Calculated properties

With r2SCAN meta-GGA, we obtain for tetragonal Hf₃Ru₂ (I4/mmm) an average volume per atom of 18 Å3/atom.

With r²SCAN+rVV10, we obtain for zinc-blende cadmium(II) selenide an average volume per atom of 28 Å3/atom. In experiments on CdSe (P63mc), the volume is 28.05 Å³/atom (diffraction).

Calculations on hexagonal aluminium antimonide (P6₃/mmc) with r²SCAN+rVV10 yield an average volume per atom of 23 Å3/atom. Experimentally, AlSb (F-43m) has a volume of 28.86 Å³/atom (diffraction).

Calculations on SrMgB2O5 (P21/c) with r2SCAN meta-GGA yield an average volume per atom of 11 Å3/atom.

Calculations on NaErTi2O6 (Pmc21) with r²SCAN+rVV10 yield an average volume per atom of 11 Å3/atom.

Calculations on monoclinic Ge(TeO₃)₂ (P2₁/c) with r2SCAN meta-GGA yield an average volume per atom of 15 Å3/atom. In the lab, it shows a volume of 14.81 Å³/atom (293 K, diffraction).

With r²SCAN+U, we obtain for La2MgTiO6 (P21/c) an average volume per atom of 12 Å3/atom. Experiment gives it a volume of 12.10 Å³/atom (diffraction).

With r2SCAN meta-GGA, we obtain for Hf3SnN (Cmcm) an average volume per atom of 18 Å3/atom.